{"formula": "Ti4Rh3", "sg": "R-3, #148", "case": "(41-50)-oriented surface", "xc": "r2SCAN", "E_surf [J m-2]": 2.05}
{"formula": "copper magnesium tin selenide", "sg": "I-42m, #121", "xc": "derived from HSE06, and from the study of doping limits (r2SCAN+rVV10, against HSE06's band edges)", "energy span from the hole-doping limit to the electron-doping limit [eV]": 0.50}
{"formula": "half-Heusler ZrPtSn", "xc": "r2SCAN", "mass density [g/cm3]": 10.37, "energy above the convex hull of competing phases [meV per atom]": -267, "cohesive energy [eV atom⁻¹]": 6.03}
{"formula": "In3GaP4", "sg": "P-43m, #215", "xc": "HSE06", "theoretical E_g^dir [eV]": 1.58, "theoretical fundamental gap including spin–orbit effects [eV]": 1.55, "mass density [g/cm3]": 4.60, "energy above the convex hull of competing phases [meV per atom]": 19, "experiment": "In0.75Ga0.25P (P63mc): band gap = 1.6 eV (nanostructure, 10 K, photoluminescence assigned to band-to-band emission)"}
{"formula": "Si2Te", "sg": "Cmcm, #63", "xc": "r2SCANh", "theoretical band gap E_g [eV]": 0.17}
{"formula": "ZnInGaS4", "sg": "I-4", "case": "(103) surface", "xc": "r2SCAN", "E_surf [J m-2]": 0.64}
{"formula": "FeCo14Ga", "sg": "Cmmm", "xc": "r2SCAN", "lowest antisite pair formation energy [eV]": -0.08}
{"formula": "NaCa3RuO6", "sg": "R-3c", "case": "(10-10) surface", "xc": "r2SCAN", "E_surf [J m-2]": 1.30}
{"formula": "MgZnSnO4", "sg": "P4322", "xc": "HSE06", "theoretical E_g^dir [eV]": 4.18, "theoretical fundamental gap including spin–orbit effects [eV]": 4.00}
{"formula": "Mn3N", "sg": "P6_322, #182", "case": "double counting: fixed, kelvin: 600", "xc": "r2SCAN+DMFT at 600 K with a fixed double counting, paramagnetic", "gap in the paramagnetic DMFT spectral function [eV]": 0.0, "maximum persistent local moment μ_loc (one Cartesian component, paramagnetic DMFT) [μ_B]": 2.91, "highest DMFT-calculated instantaneous local moment along the quantization axis [μ_B]": 3.28}
{"formula": "K4Zr5O12", "sg": "P-3m1, #164", "xc": "r2SCAN", "ε_STH − ε_VBM [eV]": 1.70, "hole self-trapping energy [eV]": 0.53, "O-centered hole polaron level depth [eV]": 1.70}
{"formula": "La16Cu15ZnSb32", "sg": "I-42m, #121", "xc": "r2SCAN", "magnetic moment [μB/atom]": 0.00}